Task: estimate the N12 result for L12 Pt₃Ni.
Answer: volume 14.1 Å³/atom

Task: estimate the r²SCAN result for AuGaSe2 (space group P42/m) (+2% biaxial strain in the (110) plane).
Answer: volume 31.5 Å³/atom

Q: What does HSE06 give for cubic Mg₄ZnCd₃Hg₄ (space group #215)?
A: The volume is 24.1 Å³/atom.

Task: estimate the AM05 result for tetragonal zinc gallium sulfide (space group #111).
Answer: volume 20.5 Å³/atom

Q: What does SevenNet-0 (machine-learned potential) give for Ba3NbSn2O9 (space group P-3m1)?
A: The volume is 15.0 Å³/atom.

Task: estimate the HSE06 result for tetragonal ordered PbS₀.₂₅Se₀.₇₅ (space group #123).
Answer: volume 28.7 Å³/atom

As measured, MnB2 (P6/mmm) has a volume of 7.93 Å³/atom (diffraction).
Task: estimate the MACE-MPA-0 (machine-learned potential) result for AlB2-type manganese diboride.
Answer: volume 7.1 Å³/atom

Task: estimate the PET-OMat-S+D3(BJ) (machine-learned potential) result for C6Br4O6Ru2 (space group C2/m) (at 0.5 GPa).
Answer: volume 19.1 Å³/atom

Task: estimate the PBEsol result for orthorhombic Sr₂GaSi₃ (space group #25).
Answer: volume 22.5 Å³/atom

Q: What does MS1 give for tetragonal NaCuGaBO₄ (space group #82)?
A: The volume is 10.1 Å³/atom.

Task: estimate the SevenNet-l3i5 (machine-learned potential) result for cubic ZrV₄W (space group #216).
Answer: volume 15.5 Å³/atom

Task: estimate the mBEEF result for rhombohedral PdSnF₆ (space group #148) (ε_biax = +0.75% in the (0001) plane).
Answer: volume 15.8 Å³/atom